DFT results

PET-MAD-S 1.6 (machine-learned potential) gives a 2D slab of Mo₃SeS₅ a mean in-plane stiffness (2D Young's modulus) of 120.2 N/m.
GGA-PBE gives the (11-20) surface of PbSiC2 (P3m1) (6.8 Å film) a ⟨dNN⟩ of 1.933 Å, an extent of the slab's atomic coordinates along the surface normal of 5.422 Å and a smallest interatomic separation of 1.793 Å.
rev-vdW-DF2 predicts that the (0001) surface of Li3Al2 (R-3m) (14.0 Å film) has a N(E) within ~0.2 eV of EF of 0.438 states/eV per atom.
GGA-PBEsol gives C substituting for N (site 4 of 4) in alpha-Si3N4 (P31c) (1 in 16) a net spin magnetic moment per cell of 0.999 Bohr magnetons and a largest single-site spin moment (m_max) of 0.355 Bohr magnetons.
r²SCAN predicts that YGaO3 (R32) has a G_VRH of 68.09 GPa, an E_Hill of 181.4 GPa, an elastic modulus C11 of 303.8 GPa, an elastic modulus C12 of 154.0 GPa, an elastic modulus C13 of 125.1 GPa and an elastic modulus C33 of 227.0 GPa.
Measurements on ZrSrO3 (Pnma) find a volume of 13.79 Å³/atom (diffraction). GGA-PBEsol gives orthorhombic ZrSrO₃ (Imma) a volume of 13.8 Å³ per atom.
Measurements on bulk PbSbO2Br (alloy, I4/mmm) find a band gap of 2.67 eV (UV/Vis diffuse reflectance). HSE06@PBE gives the (100) surface of PbSbO2Br (I4mm) (5.9 Å film) a calculated direct band gap of 2.200 eV.
When HgCsBr3 (Pm-3m) is measured, a = 5.77 Å (perovskite). GGA-PBEsol predicts that cubic HgCsBr₃ (Pm-3m) has a lattice parameter along the a axis of 5.546 Å, a calculated density of 5.579 g/cc, a ⟨dNN⟩ of 3.003 Å and a mean Hg–neighbor distance (6 nearest neighbors) of 2.773 Å.